Computed values

Task: estimate the PBE result for gold (Au).
Answer: N(E) within ~0.2 eV of EF 0.281 states/eV per atom and average electron speed at the Fermi level 13.46 10⁵ m/s

When unstrained PdGe (Pnma) is measured, the volume is 15.75 Å³/atom (diffraction).
Task: estimate the PET-OMAD-S (machine-learned potential) result for MnP-type palladium monogermanide (Pnma, No. 62) (-0.75% [001] uniaxial strain).
Answer: volume 15.8 A^3/atom

Task: estimate the LDA result for HgZn5Se2Te4 (P3m1) (remark: doubtful: the gap is so narrow that the bands may be inverted).
Answer: electron effective mass m* 0.05 m_e

Q: What does r²SCAN+rVV10 give for V3Hf2Ta3C8 (Pm, No. 6)?
A: The computed electronic band gap is 0.00 eV.

Experimentally, ZrZn2 (Fd-3m) has a volume of 16.86 Å³/atom (diffraction).
Task: estimate the PET-OMat-S (machine-learned potential) result for C15 ZrZn2 (Fd-3m).
Answer: volume 17.0 A^3/atom

Task: estimate the GFN1-xTB (tight binding) result for nevskite (bismuth monoselenide) (biaxial ε∥ = -2.4%, (0001) plane).
Answer: strain-induced change in total energy 7.227 meV per atom and average in-plane stress (tensile positive) -1.813 GPa

Q: What does WC give for Sr2TiNbO6 (P4/mmm, No. 123) (biaxial ε∥ = +1.6%, (100) plane)?
A: The computed electronic band gap is 0.00 eV.

Q: What does r²SCAN+D3(BJ) give for MoWS3Se (Pm, No. 6)?
A: The average distance from the W site to its 6 nearest neighbors is 2.423 angstrom.